## Cr3FeZn2O8 in #166
r2SCAN+U results
net magnetization: 0.0 Bohr magnetons per atom

## RbRu3O6 in P-1
r2SCAN+rVV10 results
density: 5.38 g cm⁻³
decomposition energy (negative if stable): 40 meV/atom
atomisation energy per atom: 5.06 eV/atom

## Y2ZnGe in Pmc21
r²SCAN results
largest atomic magnetic moment: 0.18 μB
μ_0M_s: 0.11 T
abs((N_↑ − N_↓)/(N_↑ + N_↓)) at EF: 15 %
energy gain of the FM state over the most stable alternative spin configuration: 6.5 meV per magnetic atom

## Sn3Ce in #221
r²SCAN results
density: 7.82 g cm⁻³
decomposition energy (negative if stable): -9 meV/atom
atomisation energy per atom: 3.97 eV/atom
electronic DOS g(EF): 0.67 per eV per atom

## CoSeS in #198, double counting: fixed, kelvin: 600
PBEsol+DMFT at 600 K with a fixed double counting, paramagnetic results
DMFT bandgap Eg in the PM phase: 0.0 eV
DMFT quasiparticle mass enhancement m*/mb: 2.6
coefficient of the T-linear electronic heat capacity per formula unit in DMFT: 19.4 mJ/(mol K²)
max. long-lived local moment mz (DMFT, PM phase): 0.8 μB
largest single-axis instantaneous local moment from dynamical mean-field theory: 1.52 μB

## BeGeF4 in #4
r2SCAN+rVV10 results
net magnetization: 0.0 Bohr magnetons per atom

## NaMnAlAs2 in P-4m2
r²SCAN results
formation enthalpy: -0.6 eV/atom

## TaRbN2 in #122
r²SCAN results
density: 6.23 g cm⁻³
decomposition energy (negative if stable): -237 meV/atom
atomisation energy per atom: 5.68 eV/atom

## KMgAlWO6 in P312
r2SCAN+rVV10 results
calculated smallest direct gap: 3.65 eV

## TmPtTl in P-62m
GGA-PBE results
remark: 4f moments left out
net magnetization: 0.0 Bohr magnetons per atom

## delafossite CrCuO2
r²SCAN results
largest atomic magnetic moment: 2.41 μB
μ_0M_s: 0.00 T
energy gain of the FM state over the most stable alternative spin configuration: -17 meV per magnetic atom
measured: ordered moment = 2.8 μB (for Cr, give or take 0.2, the largest moment of an elliptical helix, at 5 K, by neutron diffraction, on a single crystal)

## MnLiO2 in #88
r2SCAN+U results
largest altermagnetic band splitting: 0.48 eV
average altermagnetic spin splitting: 0.156 eV
altermagnetic (AM) stabilisation energy ΔE = min(E_non-AM) − min(EAM): 4.6 meV per magnetic atom

## GaSO4F in #8
DD-RSH-CAM with spin-orbit coupling results
calculated Eg^dir − Eg (DD-RSH-CAM): 0.00 eV

## CoSr2O4 in #12
r2SCAN+U results
formation enthalpy: -2.3 eV/atom

## AlNi2Li in #225
r²SCAN results
average volume per atom: 11 A^3/atom

## Zr2TiNi9 in R-3m
r²SCAN results
formation enthalpy: -0.4 eV/atom